crystal  space group  case  theory  remark  result  experimental value
orthorhombic PtNiW2  Pmmm, #47  on the lattice of W2RuPt  PBEsol  -  density of states within about 0.2 eV of the Fermi level 0.895 states/eV per atom; mean Fermi velocity 3.067 10⁵ m/s; Drude plasma energy (mean over directions) 4.742 eV; resistivity times mean free path, ρλ (mean over directions) 9.574 10⁻¹⁶ Ω m²  -
monoclinic HgNa2GeSSe3  Cm, #8  -  PBEsol  -  bulk modulus 28 GPa  -
rhombohedral GeBi2Te4  R-3m, #166  -1.5% uniaxial strain along [1-100]  vdW-DF3-opt1  -  computed band gap 0.64 eV  unstrained GeBi2Te4 (trigonal, R-3m): band gap = 0.19 eV
orthorhombic ZnCsAs  Cmcm, #63  -  r2SCAN-L  -  computed band gap 0.54 eV  -
spinel MgSc2Se4  Fd-3m  -  r2SCAN  without LO-TO splitting  top optical phonon 299 cm⁻¹  -
orthorhombic Al3Co4Ge  Pmmm, #47  -  HSEsol  -  computed band gap 0.00 eV  -
tetragonal Bi2Na2O2SSe  P4mm, #99  -  BEEF-vdW  -  volume 20.1 Å³ per atom  -
tetragonal Ti3GeO8  P-4m2, #115  -  PBEsol  -  computed band gap 3.55 eV  -
orthorhombic TiGe  Cmcm, #63  -  PBEsol+DMFT  -  largest lasting moment of a d shell in the paramagnet 0.091 μB; largest instantaneous moment of a d shell 1.644 μB; mass enhancement of the quasiparticles 1.169  -
rhombohedral Mo2VTa2  R-3m, #166  -  PBEsol  -  bulk modulus 231 GPa  -
tetragonal GaCuI4  I-4, #82  at 2 GPa  r2SCAN  -  volume 33.1 Å³ per atom  GaCuI4 (I-4) at ambient pressure: volume = 35.91 Å³/atom (diffraction)
orthorhombic Mg2CdOTe2  C222, #21  -  HSE06  -  energy of formation -0.96 eV per atom  -
hexagonal SnZrTiC  P6_3mc, #186  -  PBEsol  -  volume 16.1 Å³ per atom  -
trigonal TaTiLaO6  P-31c, #163  +1% biaxial strain in the (0001) plane, other dimensions held  HSE06  -  computed band gap 5.21 eV  -
2H-WSe2  -  -  rev-vdW-DF2  -  volume 20.6 Å³ per atom  volume = 20.26 Å³/atom (diffraction)
monoclinic WNbSe4  Cm, #8  -  BEEF-vdW  -  energy of formation -0.56 eV per atom  -
NbMoCN  P-6m2  -  HSE06  doubtful: it includes the strain energy of another functional's geometry  energy of formation -0.41 eV per atom  -
trigonal ordered K0.5Na0.5ZnAs  P-3m1, #164  -  PBE0-1/3  -  computed band gap 2.48 eV  -
monoclinic KHCl2  C2/c, #15  -  MACE-MPA-0 (machine-learned potential)  doubtful: it relaxed to a cell whose proportions differ from the given one's by over 8%  bulk modulus 11 GPa  -
orthorhombic GeSi5  Imm2, #44  -  HSE06  -  computed band gap 1.09 eV  -
CaCu2SiTe4  I-42m  -  PBEsol  -  mean electron mass 0.52 electron masses  -
wurtzite Si0.5Ge0.5  -  at 2 GPa  GFN1-xTB (tight binding)  -  volume 22.6 Å³ per atom  -
hexagonal Y2CN2O2  P6_3/mmc, #194  +1.5% uniaxial strain along [0001]  r2SCAN  -  lowest optical phonon at the zone centre (negative if imaginary) 27.77 cm⁻¹; mean electronic relative permittivity 3.795; long-wavelength refractive index (mean over directions) 1.948; birefringence (extraordinary less ordinary index) 0.280  -
rhombohedral Ga2Cu2O5  R3m, #160  -  PBEsol  -  net moment 0.17 μB per atom  -